Computed values

crystal, space group, case, experiment, method, computed minimum direct energy gap [eV]
Ba2LaSbO6, "Fm-3m, No. 225", -, -, PBE0, 6.181
In2B3N5, "Fmm2, No. 42", at a pressure of 0.5 GPa, -, vdW-DF-cx, 2.436
AlGa3Sb4, "Cm, No. 8", -, -, HSE06@PBE, 0.788
KHfPBr2, "P-6m2, No. 187", -, -, DFT (PBEsol), 1.047
Ge9Si, R3m, -1.2% biaxial strain in the (0001) plane, -, DFT (PBEsol), 0.245
RbNaSe, "F-43m, No. 216", -, -, DFT (PBEsol), 1.952
GaAl2N3, "P3m1, No. 156", "+1.5% (10-10) biaxial strain, out-of-plane dimension fixed", "GaAl2N3 (alloy, P63mc): band gap 4.87 eV (film, optical transmittance and reflectance)", HSE06@PBE, 4.016
GaLuO3, R3c, -, -, HSEsol, 5.268
LiNbO3, Amm2, -, "LiNbO3 (R3c): smallest direct gap 3.9 eV (single crystal, 298 K, direct transition)", PBE0@PBE, 5.872
InGaO3, "R3c, No. 161", -, "InGaO3 (β-Ga2O3 type, C2/m): band gap 3.3 eV (approximate)", WC, 1.418
PbGeO2, "Cm, No. 8", at a pressure of 8 GPa, -, PBE0@PBE, 2.425
As2S3, P-1, "-2.25% uniaxial strain along [100], other dimensions held", "unstrained As2S3 (phase not stated): smallest direct gap 2.9 eV (single crystal, 10 K, strong direct-transition edge, optical absorption)", DFT-LDA, 1.628